Simulation summary

formula & symmetry & theory & result & measured \\
\hline
Mo5Ge3 & P63/mcm & vdW-DF-cx & volume 15 Å³ per atom & - \\
monoclinic Cu$_2$GeS$_3$ & - & MS2 & volume 18 Å³ per atom & - \\
YAlO3 & Pnma & r2SCANh & volume 10 Å³ per atom & YAlO3 (P63/mmc): volume 12.34 Å³/atom (diffraction) \\
hcp Hf & P6$_3$/mmc & RPBE & elastic constant C33 187 GPa; elastic constant C44 54.4 GPa; elastic constant C66 54.7 GPa & C33 196.9 GPa (single crystal, 298 K), C44 55.7 GPa, C66 52 GPa (hcp, single crystal, 298 K, contains 4.1 mass% Zr) \\
zinc-blende GaP & - & r2SCAN+rVV10 & bulk modulus 90 GPa & bulk modulus 88.7 GPa \\
1T-HfTe$_2$ & P$\bar{3}$m1 & DFT (r2SCAN) & volume 33 Å³ per atom & - \\
Ni3P & I-4 & OFR2 & energy of formation -0.4 eV per atom & formation enthalpy -192 kJ/mol (give or take 0.021, interpolated from the trend with composition, by direct drop calorimetry) \\
hexagonal Laves phase Al$_2$Zr & - & DFT-PBEsol & volume 17 Å³ per atom & - \\